{"compound": "face-centered cubic Tc", "method": "SevenNet-l3i5 (machine-learned potential)", "bulk modulus [GPa]": 294, "observed": "Tc (P63/mmc): bulk modulus = 288 GPa (X-ray diffraction in a diamond anvil cell to 67 GPa)"}